{"formula": "indium gallium aluminum oxide (InGaAl2O6)", "sg": "Pm", "case": "2 + 2 superlattice", "xc": "revPBE", "formation energy [eV/atom]": -2.08}
{"formula": "CuAu-ordered CuInS2", "sg": "P-4m2", "measured": "CuInS2 (I-42d): volume 21.20 Å³/atom (diffraction)", "xc": "DFT-LDA", "average volume per atom [Å3/atom]": 20.3}
{"formula": "scandium aluminum gallium nitride (Sc2AlGaN4)", "sg": "P4/mmm", "case": "1 + 1 superlattice", "xc": "vdW-DF-cx", "remark": "doubtful: the gap is so narrow that the bands may be inverted", "hole eff. mass (directional harmonic avg.) [m_0]": 0.258}
{"formula": "zirconium(IV) sulfide", "case": "two-dimensional crystal", "xc": "PBE+D3(BJ)", "E_vac − E_CBM [eV]": 5.30}
{"formula": "Fe2Pt3PdNi2 intermetallic", "sg": "Pmm2", "xc": "EAM (force field)", "isotropic shear modulus μ (Hill approximation) [GPa]": 55.41, "E_Hill [GPa]": 152.4}
{"formula": "bismuth(III) telluride", "case": "two-dimensional crystal, two layers, parallel, Te over a deeper Te", "xc": "PBE+D3(BJ)", "lattice constant a [Å]": 4.358, "average nearest-neighbor distance [Å]": 3.093, "vertical distance between the top and bottom atoms [Å]": 17.68, "interlayer separation d (center to center) [Å]": 10.14}
{"formula": "CrMoNi6", "sg": "P21/m", "case": "2 + 2 superlattice", "xc": "GGA-PBEsol", "remark": "not the ground state", "density of states N(E) averaged over approximately EF ± 0.4 eV [states/eV per atom]": 1.108, "spin polarisation near the Fermi level [%]": 19.33, "largest atomic spin magnetic moment [μB]": 1.192}
{"formula": "WSSe", "case": "two-dimensional crystal, two layers, parallel, Se over a hollow", "xc": "PBE+D3(BJ)", "remark": "doubtful", "ionization potential (IP) [eV]": 5.63}
{"formula": "cubic SrTiO3", "sg": "Pm-3m", "measured": "volume 11.85 Å³/atom (diffraction)", "xc": "rigid-ion Morse (force field)", "average volume per atom [Å3/atom]": 12.1}
{"formula": "TiNbCN", "sg": "P3m1", "xc": "PET-OMAD-S (machine-learned potential)", "bulk modulus [GPa]": 263}
{"formula": "Hf2CN", "sg": "P4/mmm", "case": "3 + 3 superlattice", "xc": "GGA-PBE", "mass density [g/cc]": 13.12, "average nearest-neighbor distance [Å]": 2.264, "lattice constant a [Å]": 3.245, "length of lattice vector c [Å]": 13.81, "avg. distance from N to its 6 NNs [Å]": 2.301, "avg. distance from C to its 6 NNs [Å]": 2.294}
{"formula": "Al2Ga2P2AsSb", "sg": "P-4", "case": "2 + 2 superlattice", "xc": "PET-OMat-S (machine-learned potential)", "bulk modulus [GPa]": 65}
{"formula": "gadolinium lanthanum yttrium oxide (Gd2LaYO6)", "sg": "P3m1", "case": "2 + 2 superlattice", "xc": "GGA-PBEsol", "mass density [g/cc]": 7.445, "average nearest-neighbor distance [Å]": 2.318, "lattice constant a [Å]": 3.743, "length of lattice vector c [Å]": 23.47, "avg. distance from La to its 7 NNs [Å]": 2.465, "avg. distance from Y to its 7 NNs [Å]": 2.379}
{"formula": "W3Re", "sg": "P42/mmc", "measured": "W0.75Re0.25 (alloy, A2 (bcc), Im-3m): Debye temperature 351 K (calorimetric, low-temperature limit)", "xc": "MACE-MPA-0 (machine-learned potential)", "C44 [GPa]": 74.68, "highest zone-center phonon frequency of the computed cell [cm^-1]": 221.2, "Poisson's ratio (Hill)": 0.366, "vL (polycrystal) [km s⁻¹]": 4.881, "transverse elastic wave velocity in the polycrystal [km s⁻¹]": 2.240, "Debye temperature from elastic constants [K]": 298.2}
{"formula": "HfTiCN", "sg": "P3m1", "xc": "PET-OMat-S (machine-learned potential)", "average volume per atom [Å3/atom]": 11.1}
{"formula": "silver aluminum indium telluride (Ag2AlInTe4)", "sg": "I-4", "case": "1 + 1 superlattice", "xc": "MACE-MPA-0 (machine-learned potential)", "isotropic shear modulus μ (Hill approximation) [GPa]": 12.81, "E_Hill [GPa]": 34.49, "highest zone-center phonon frequency of the computed cell [cm^-1]": 269.9, "Poisson's ratio (Hill)": 0.347, "vL (polycrystal) [km s⁻¹]": 3.178, "transverse elastic wave velocity in the polycrystal [km s⁻¹]": 1.539}
{"formula": "hafnium titanium hydride (HfTiH4)", "sg": "P4/mmm", "case": "1 + 1 superlattice", "xc": "MACE-MPA-0 (machine-learned potential)", "remark": "doubtful: it relaxed to a cell whose proportions differ from the given one's by over 8%", "isotropic shear modulus μ (Hill approximation) [GPa]": 61.68, "E_Hill [GPa]": 164.7, "Poisson's ratio (Hill)": 0.335, "vL (polycrystal) [km s⁻¹]": 5.587, "transverse elastic wave velocity in the polycrystal [km s⁻¹]": 2.785, "Debye temperature from elastic constants [K]": 464.8}
{"formula": "AuCuSn intermetallic", "sg": "I4/mmm", "xc": "r²SCAN", "mass density [g/cc]": 11.58, "average nearest-neighbor distance [Å]": 2.687, "lattice constant a [Å]": 4.120, "length of lattice vector c [Å]": 12.81, "avg. distance from Au to its 9 NNs [Å]": 2.788}
{"formula": "cobalt nickel nitride (Co3Ni3N2)", "sg": "P321", "case": "1 + 1 superlattice", "xc": "MACE-MPA-0 (machine-learned potential)", "average volume per atom [Å3/atom]": 9.5}
{"formula": "PtSe2", "case": "sheet, two layers, parallel, Se over Se", "xc": "PBE+D3(BJ)", "calculated VBM–CBM gap [eV]": 0.81}
{"formula": "NbCr2RuCN", "sg": "Pm", "case": "2 + 2 superlattice", "xc": "GGA-PBE", "remark": "doubtful: a missing or small moment may come from starting with too little spin, or none", "formation energy [eV/atom]": -0.10}
{"formula": "Mn2NiCuBi2 intermetallic", "sg": "P-4m2", "xc": "GGA-PBE", "density of states N(E) averaged over approximately EF ± 0.4 eV [states/eV per atom]": 0.311, "spin polarisation near the Fermi level [%]": 8.10, "largest atomic spin magnetic moment [μB]": 4.020}
{"formula": "Hf3CN", "sg": "R32", "xc": "MACE-MPA-0 (machine-learned potential)", "C44 [GPa]": 88.45, "highest zone-center phonon frequency of the computed cell [cm^-1]": 559.7}
{"formula": "strontium zinc molybdenum oxide (Sr2ZnMoO6)", "sg": "Fm-3m", "measured": "Sr2ZnMoO6 (I4/m): volume 12.46 Å³/atom (diffraction)", "xc": "PET-OMAD-S+D3(BJ) (machine-learned potential)", "average volume per atom [Å3/atom]": 12.1}
{"formula": "FeCoPdNi intermetallic", "sg": "Pmmm", "xc": "GGA-PBEsol", "lattice constant a [Å]": 3.559, "unit-cell parameter b [Å]": 3.582, "length of lattice vector c [Å]": 3.693, "mass density [g/cc]": 9.872, "average nearest-neighbor distance [Å]": 2.525, "avg. distance from Pd to its 12 NNs [Å]": 2.554}
{"formula": "indium aluminum gallium antimonide (In2AlGaSb4)", "sg": "Pm", "case": "1 + 1 superlattice", "xc": "PET-OMAD-S (machine-learned potential)", "isotropic shear modulus μ (Hill approximation) [GPa]": 23.54, "E_Hill [GPa]": 60.18, "Poisson's ratio (Hill)": 0.278, "empirically estimated Vickers hardness [GPa]": 3.555, "vL (polycrystal) [km s⁻¹]": 3.790, "transverse elastic wave velocity in the polycrystal [km s⁻¹]": 2.101}
{"formula": "C11b tungsten disilicide", "measured": "volume 13.48 Å³/atom (diffraction)", "xc": "DFT-LDA", "average volume per atom [Å3/atom]": 13.1}
{"formula": "Mo2TeSSe2", "sg": "R3m", "case": "2 + 2 superlattice", "xc": "PBE+D3(BJ)", "average volume per atom [Å3/atom]": 20.1}
{"formula": "AgCu2Sn intermetallic", "sg": "P3m1", "xc": "PET-OMAD-S (machine-learned potential)", "formation energy [eV/atom]": 0.23}
{"formula": "Na2Bi2S3Te", "sg": "Cm", "xc": "GW (G₀W₀@PBE)", "calculated VBM–CBM gap [eV]": 1.71}
{"formula": "Cd2PCl", "case": "two-dimensional crystal, two layers, turned 180°, Cd over Cd", "xc": "PBE+D3(BJ)", "lattice constant a [Å]": 4.299, "average nearest-neighbor distance [Å]": 2.547, "vertical distance between the top and bottom atoms [Å]": 11.08, "interlayer separation d (center to center) [Å]": 7.269}
{"formula": "Mn3Cu3Sn2 intermetallic", "sg": "P-3m1", "case": "2 + 2 superlattice", "xc": "GGA-PBE", "mass density [g/cc]": 8.332, "average nearest-neighbor distance [Å]": 2.652, "lattice constant a [Å]": 5.569, "length of lattice vector c [Å]": 8.798, "avg. distance from Mn to its 12 NNs [Å]": 2.749, "avg. distance from Cu to its 12 NNs [Å]": 2.743}